Calculated properties

BNH (C2/m) by r2SCAN+rVV10 => volume 8.9 Å³ per atom
zinc-blende GaSb (F-43m) by r2SCAN+rVV10 => volume 28.4 Å³ per atom
LiNi4O5 (C2/m) by DFT-r2SCAN => volume 8.8 Å³ per atom
Li2ZnGeSe4 (I-4) by DFT-PBEsol => volume 23.0 Å³ per atom [expt.: Li2ZnGeSe4 (Pc): volume = 23.15 Å³/atom (296 K, diffraction)]
Zr2NbC2N (Immm) by DFT-PBEsol => volume 11.8 Å³ per atom
Ba2AlNbO6 (Fm-3m) by DFT-r2SCAN => volume 12.7 Å³ per atom
MgBe13Te14 (P3) by DFT-r2SCAN => volume 23.4 Å³ per atom
K2Na2BeP2 (R-3m) by DFT-r2SCAN => volume 27.9 Å³ per atom
ZnFeSe2 (R3m) by HSEsol => volume 22.7 Å³ per atom
stannite Ag2CdGeSe4 by HSEsol => volume 25.6 Å³ per atom
LaTcO5 (I41/amd) by DFT-r2SCAN => volume 17.9 Å³ per atom
Ba4PbBi3O12 (R-3) by r2SCAN+rVV10 => volume 16.2 Å³ per atom
Be19CrO20 (P42/mmc) by r2SCAN+U => volume 7.0 Å³ per atom
LuHgF5 (P6_3/m) by PBE0 => volume 19.8 Å³ per atom
SmPd2Bi (Fm-3m) by DFT-r2SCAN => volume 21.0 Å³ per atom
(B4P5H20)(BF4) (P1) by DFT-r2SCAN => volume 11.5 Å³ per atom
Lu2AgAsTe2 (R-3m) by r2SCAN+rVV10 => volume 25.6 Å³ per atom
CdBeTe2 (P-4m2) by DFT-r2SCAN => volume 28.5 Å³ per atom
KC4 (Immm) by r2SCAN+rVV10 => volume 19.0 Å³ per atom
cubic perovskite SrGeO3 by DFT-r2SCAN => volume 11.0 Å³ per atom [expt.: SrGeO3 (C2/c): volume = 15.91 Å³/atom (293 K, diffraction)]
LuScAl2O6 (P2_1/m) by DFT-r2SCAN => volume 9.6 Å³ per atom
WSi2N4 (P6_3/mmc) by DFT-r2SCAN => volume 10.5 Å³ per atom
Ti2Nb2Zn (I4/mmm) by DFT-r2SCAN => volume 16.8 Å³ per atom
LaGeAsO6 (P-6c2) by DFT-r2SCAN => volume 12.3 Å³ per atom
BiMgVO5 (P21/c) by DFT-HSE06 => volume 14.0 Å³ per atom
ordered PbZr0.5Ti0.5O3 (R3m) by DFT-HSE06 => volume 13.4 Å³ per atom
Nb2FeCoSnSb (R3m) by r2SCAN+rVV10 => volume 17.2 Å³ per atom
K2Na2O (P63/mmc), no spin by DFT-r2SCAN => volume 38.8 Å³ per atom
Ta2MoCN2 (P3m1) by DFT-r2SCAN => volume 10.7 Å³ per atom
Ca3Ti2O7 (Pnma) by DFT-r2SCAN => volume 11.9 Å³ per atom
Ca3Al2Cr3O12 (Ia-3d) by r2SCAN+U => volume 11.3 Å³ per atom
Ga2Te3 (Cc) by r2SCAN+rVV10 => volume 31.2 Å³ per atom